DFT results

* ordered PbS0.5Se0.25Te0.25 in P2/m, No. 10, biaxially strained by -1.5% in the (001) plane, cell otherwise fixed: HSE06 theoretical band-gap energy 0.38 eV
* ordered W0.5Mo0.5 in Cmme, No. 67: PBEsol density of states N(E) averaged over approximately EF ± 0.2 eV 0.549 states/eV per atom, mean magnitude of the group velocity on the Fermi surface 7.380 10⁵ m/s
* AlGa2N3 in Imm2, No. 44: PBEsol (remark: without LO-TO splitting) highest phonon wavenumber at q = 0 (without LO–TO splitting) 698 cm⁻¹
* ordered In0.25Ga0.375Al0.375N in Cm, No. 8: r2SCAN theoretical Eg^dir 1.684 eV
* GeSi3 in C2/m, -1.5% uniaxial strain along [100]: Tersoff (force field) strain energy 2.326 meV atom⁻¹, uniaxial normal stress (compression negative) -2.418 GPa
* K2B2VO6 in R-3m, No. 166: PBE+U cell parameter a 5.169 Å, cell length c 17.48 Å
* CoMnP in P-62m, No. 189, uniaxially strained by +1.5% along [1-100]: PBEsol density of states N(E) averaged over approximately EF ± 0.2 eV 0.581 states/eV per atom, spin polarization ratio near the Fermi energy -23.75 %, maximum spin magnetic moment on a single atom 2.678 μ_B, strain energy 2.063 meV atom⁻¹, uniaxial normal stress (compression negative) 4.150 GPa
* ordered ZnSn0.5Si0.5O3 in R3, No. 146, under biaxial strain of +1% in the (0001) plane: PBE cell parameter a 5.186 Å, cell length c 13.88 Å, ρ 5.755 g cm⁻³, average nearest-neighbor distance ⟨dNN⟩ 1.899 Å, minimum first-shell distance around Si 1.800 Å, longest center-to-vertex distance in the Si coordination polyhedron 1.884 Å
* CoPdNi2Si8 in Cm, No. 8: LDA (remark: doubtful: it includes the strain energy of another functional's geometry) E_form -0.47 eV/atom
* NaCuHgTe2 in P-4m2, No. 115: PET-OMat-S (machine-learned potential) E_form -0.20 eV/atom
* RhNiAl2 in P4/mmm, No. 123, 6 GPa: PBEsol V/N 12.2 Å3/atom
* TiMoN2 in P-3m1, No. 164: PBEsol ρ 7.434 g cm⁻³, average nearest-neighbor distance ⟨dNN⟩ 2.127 Å, cell parameter a 2.832 Å, cell length c 5.528 Å, average nearest-neighbor distance at the 6-coordinate Ti site 2.113 Å
* Ba2HfPbO6 in P4/mmm, No. 123: WC V/N 15.1 Å3/atom
* BN in P-6m2, No. 187, under biaxial strain of +1.5% in the (0001) plane: rev-vdW-DF2 V/N 9.1 Å3/atom; vs experimental value: unstrained BN (F-43m): volume = 5.91 Å³/atom (diffraction)
* HfMoN2 in P-6m2, No. 187, under biaxial strain of -1.2% in the (11-20) plane: PBE cell parameter a 2.961 Å, cell length c 11.34 Å, ρ 11.54 g cm⁻³, average nearest-neighbor distance ⟨dNN⟩ 2.217 Å, minimum first-shell distance around Hf 2.240 Å, longest center-to-vertex distance in the Hf coordination polyhedron 2.258 Å
* LaScO3 in P3m1, No. 156: PBEsol (remark: doubtful: the cell is unstable against strain in DFT) single-crystal elastic constant C11 201.9 GPa, single-crystal elastic constant C12 157.3 GPa, single-crystal elastic constant C13 83.59 GPa, single-crystal elastic constant C33 142.3 GPa, single-crystal elastic constant C44 66.86 GPa